{"compound": "Ac3VN5", "space_group": "I4/mcm", "method": "DFT-r2SCAN", "net spin moment [Bohr magnetons per atom]": 0.11}
{"compound": "(30-32)-oriented Sc₂NbB₆ surface", "space_group": "P6/mmm", "method": "DFT-r2SCAN", "surface formation energy [J m-2]": 3.11}
{"compound": "Cu₁₆InGa₁₅Te₁₆S₁₆", "space_group": "P1", "method": "r2SCANh", "V/N [Å^3/atom]": 22.8}
{"compound": "rock-salt HfN", "space_group": "Fm-3m", "system": "dilute Ag solute", "method": "DFT-r2SCAN", "dilute heat of solution of Ag [eV]": 3.16, "enthalpy of dissolution per Ag atom at saturation [eV]": 3.16, "ΔV per Ag atom [Å³]": 3.6}
{"compound": "(110)-oriented Sc₃Ni₂Al₄ surface", "space_group": "Cmcm", "method": "DFT-r2SCAN", "surface formation energy [J m-2]": 1.75}
{"compound": "HfTi4N", "space_group": "C2/c", "method": "DFT-r2SCAN", "ΔE_f [eV/atom]": -0.69}
{"compound": "Zn₃O(SO₄)₂", "space_group": "P2₁/m", "method": "DFT-r2SCAN", "V/N [Å^3/atom]": 12.3, "expt.": "volume = 12.29 Å³/atom (diffraction)"}
{"compound": "Sc₆MoO₁₂", "space_group": "R-3", "method": "Slack's formula on r2SCAN's elastic constants", "κ_L (Slack, 300 K) [W/m·K]": 7.3}
{"compound": "TiNb₄Mo₃", "space_group": "R-3m", "method": "DFT-r2SCAN", "ΔE_f [eV/atom]": -0.10}
{"compound": "Cu₂S", "space_group": "P4₃2₁2", "method": "DFT-HSE06", "calculated E_g (direct) [eV]": 1.90, "expt.": "Cu2S (monoclinic low chalcocite, P21/c): smallest direct gap = 1.28 eV (nanostructure, film, UV-visible reflectance)"}
{"compound": "Tl2CO3", "space_group": "C2/m", "method": "DFT-HSE06", "calculated E_g (direct) [eV]": 4.02}
{"compound": "white P", "space_group": "P-1", "method": "r2SCAN+rVV10", "shear modulus μ [GPa]": 5, "elastic modulus (E) [GPa]": 12, "expt.": "P (white, I-43m): shear modulus = 1.77 GPa, Young's modulus = 4.61 GPa"}
{"compound": "ScIr2", "space_group": "P63/mmc", "system": "no spin", "method": "DFT-r2SCAN", "crystallographic density D_x [g/cc]": 14.39, "atomization energy per atom [eV/atom]": 6.94, "N(E_F) [per eV per atom]": 0.337}
{"compound": "LiPa₃O₈", "space_group": "C2", "method": "DFT-HSE06", "V/N [Å^3/atom]": 12.7}
{"compound": "LaAuI", "space_group": "P-3m1", "method": "r2SCAN+rVV10", "crystallographic density D_x [g/cc]": 7.45, "decomposition energy (negative if stable) [meV atom⁻¹]": 53, "atomization energy per atom [eV/atom]": 4.38, "N(E_F) [per eV per atom]": 0.25}
{"compound": "La₂PtCu", "space_group": "Pmc2₁", "method": "DFT-r2SCAN", "net spin moment [Bohr magnetons per atom]": 0.00}